First-principles data

r2SCAN+rVV10 run on cubic LiNi4Sb12 [Im-3, cubic] finished: magnetic moment = 0.00 μB per atom
DD-r2SCANH with spin-orbit coupling run on cubic Y3InO6 [Ia-3, cubic] finished: calculated band-gap energy = 5.10 eV; vs expt.: Y1.5In0.5O3 (alloy, Ia-3): band gap = 4.7 eV (film, UV-vis transmission)
r²SCAN run on tetragonal CdBe4Te5 [I-4m2, tetragonal] finished: magnetic moment = 0.00 μB per atom
r²SCAN run on hexagonal Sc5MgGa3 [P6_3/mcm, hexagonal], (10-11) surface plane finished: surface energy per unit area = 1.31 J/m^2
r²SCAN run on orthorhombic CaCu2Si [Pnma, orthorhombic] finished: theoretical density = 4.89 g cm⁻³, decomposition energy (negative if stable) = 41 meV per atom, cohesive energy = 3.94 eV per atom, D(EF) = 0.28 per eV per atom
r2SCAN+U+rVV10 run on rhombohedral La2MgNiO6 [R-3, rhombohedral], (11-20) surface plane finished: EA (semi-local DFT) = 5.06 eV, ionisation potential from a semi-local functional = 6.73 eV
HSE06 run on orthorhombic CaTi2O5 [Pbam, orthorhombic] finished: calculated smallest valence-to-conduction band separation at the same k-point = 4.35 eV
r²SCAN run on tetragonal Th2Al [I4/mcm, tetragonal] finished: bulk modulus K = 70 GPa